Calculated properties

orthorhombic ScNiB₄ (#55) / r²SCAN / volume 9 Å³/atom
Ba2Sr2NiFeMo2O12 (Pmmm) / r²SCAN+U / volume 13 Å³/atom
orthorhombic Co₂NiSn₆ (#71) / r²SCAN / volume 19 Å³/atom
hexagonal Ti₂Ge₂N (#186) / r²SCAN / volume 14 Å³/atom
KCa4Hg2TlC16 (P-3m1) / r²SCAN+rVV10 / volume 16 Å³/atom
triclinic NdYB₂N₄ (#1) / r²SCAN / volume 12 Å³/atom
monoclinic ThZr₂O₆ (#12) / HSE06 / volume 15 Å³/atom
orthorhombic CaAcGe₃ (#63) / r²SCAN / volume 26 Å³/atom
fergusonite GdTaO₄ (#15) / r²SCAN / volume 13 Å³/atom; vs experimental value: GdTaO4 (P2/c): volume = 12.61 Å³/atom (diffraction)
cubic TaSi₄N₇ (#216) / r²SCAN / volume 11 Å³/atom
monoclinic NaGa(PO₄)F (#15) / r²SCAN / volume 11 Å³/atom
Ba3Sr4Ca2Mg6Cu6P12 (P-3) / HSE06 / volume 22 Å³/atom
orthorhombic Ta₃W₃Re₂C₅N₃ (#25) / r²SCAN / volume 10 Å³/atom
rhombohedral Ti₁₃Sn₈N₇ (#160) / r²SCAN / volume 15 Å³/atom
hexagonal LaC₉ (#191) / r²SCAN+rVV10 / volume 11 Å³/atom
orthorhombic MnFe₄Co₆Si (#71) / r²SCAN / volume 11 Å³/atom
C15 TiFe₂ / r²SCAN / volume 13 Å³/atom; vs experimental value: TiFe2 (P63/mmc): volume = 13.00 Å³/atom (diffraction)
CuTcO4 (P3121) / r²SCAN+U / volume 17 Å³/atom
orthorhombic Li₂Hg₃Cd₆SnTe₄Se₈ (#16) / r²SCAN+rVV10 / volume 30 Å³/atom
trigonal Zr₃Nb₈C₇ (#164) / r²SCAN / volume 14 Å³/atom
Nd3Si6N11 (P-421m) / r²SCAN / volume 13 Å³/atom
cubic Rb₂GeW₃O₁₂ (#212) / r²SCAN / volume 14 Å³/atom
cubic Ca₃Mg₈Rh₄ (#225) / r²SCAN / volume 20 Å³/atom
hexagonal Co₃NiIr₂ (#189) / r²SCAN / volume 12 Å³/atom
hexagonal LuYO₃ (#185) / r²SCAN / volume 14 Å³/atom
zinc-blende BeSe (F-43m) / HSE06 / volume 17 Å³/atom
hexagonal La₄CuGaAs₂F₂ (#194) / PBEsol / volume 23 Å³/atom
rhombohedral RuIr₃ (#166) / r²SCAN / volume 14 Å³/atom
hexagonal MgPt (#194) / r²SCAN / volume 19 Å³/atom
monoclinic Na₂B₅C₂N₃ (#15) / r²SCAN / volume 11 Å³/atom
rhombohedral LiSbO₃ (#148) / r²SCAN / volume 11 Å³/atom; vs experimental value: LiSbO3 (Pnna): volume = 10.78 Å³/atom (diffraction)
tetragonal Li₁₁Hg₄Sn₄SbTe₂₀ (#82) / r²SCAN+rVV10 / volume 32 Å³/atom